{"compound": "AgBC4P2N2", "space_group": "Cmm2", "method": "AM05", "relative permittivity ε_r (electronic contribution, averaged over directions)": 3.099, "zero-frequency electronic refractive index (directional average)": 1.760}
{"compound": "SrAg2Au2", "space_group": "I4/mmm", "method": "PET-MAD-S 1.6 (machine-learned potential)", "C44 [GPa]": 25.43, "Hill-averaged Poisson ratio": 0.357, "longitudinal acoustic velocity (polycrystalline average) [km/s]": 3.022, "polycrystalline shear wave velocity [km/s]": 1.423, "elastic Debye temperature θ_D [K]": 168.6}
{"compound": "CsRbCu4V2S8", "space_group": "Pm", "method": "DFT (PBEsol)", "remark": "doubtful", "electron band mass [mₑ]": 3.40}
{"compound": "Sr2PdPtO6", "space_group": "P312", "method": "DFT (PBEsol)", "ΔH_f [eV atom⁻¹]": -1.58}
{"compound": "m-LaNbO4", "system": "-1% biaxial strain in the (010) plane", "method": "DFT (r2SCAN)", "longest O bond length in the first coordination shell [Å]": 1.904, "relative change in the (010) interplanar spacing [%]": 0.855}
{"compound": "GaAl5N6", "space_group": "P31m", "method": "DFT (PBEsol)", "zero-frequency electronic refractive index (directional average)": 2.178, "refractive index difference n_e − n_o": 0.048}
{"compound": "Bi4S4Br2ICl", "space_group": "Fmm2", "method": "DFT-LDA", "electron band mass [mₑ]": 0.17}
{"compound": "YInS3", "space_group": "Cmc2_1", "method": "HSE06+D3(BJ)", "theoretical lowest direct bandgap [eV]": 2.822, "hole conductivity effective mass (directional harmonic mean) [mₑ]": 0.563, "polycrystalline shear modulus in the Voigt-Reuss-Hill approximation [GPa]": 18.32, "modulus of elasticity (Hill average) [GPa]": 48.04, "Hill-averaged Poisson ratio": 0.311}
{"compound": "BeIn2SnAs2P2", "space_group": "C2", "system": "at 1 GPa", "method": "hybrid DFT (HSE06)", "mean atomic volume [Å3/atom]": 23.5}
{"compound": "YRuZn", "space_group": "P-6m2", "method": "DFT (r2SCAN)", "theoretical electronic band gap [eV]": 0.00}
{"compound": "SiC", "space_group": "Imm2", "system": "+2.25% biaxial strain in the (010) plane", "observed": "unstrained SiC (R3m): volume 10.35 Å³/atom (diffraction)", "method": "DFT (PBEsol)", "mean atomic volume [Å3/atom]": 11.2}
{"compound": "ZrTiPd", "space_group": "P4/nmm", "method": "hybrid DFT (HSE06)", "remark": "without LO-TO splitting", "highest Γ-point phonon frequency [cm⁻¹]": 300}
{"compound": "Nb6RhPt", "space_group": "Pm-3", "method": "DFT-LDA", "longitudinal acoustic velocity (polycrystalline average) [km/s]": 5.726, "polycrystalline shear wave velocity [km/s]": 2.894, "elastic Debye temperature θ_D [K]": 379.9}
{"compound": "Ta3Pt", "space_group": "Pm-3n", "method": "r2SCAN-L", "mean atomic volume [Å3/atom]": 17.4}
{"compound": "In3GaN2As2", "space_group": "Amm2", "method": "PET-OMAD-S (machine-learned potential)", "ΔH_f [eV atom⁻¹]": 0.04}
{"compound": "Cd2SSe", "space_group": "I-42d", "method": "hybrid DFT (HSE06)", "theoretical electronic band gap [eV]": 1.74}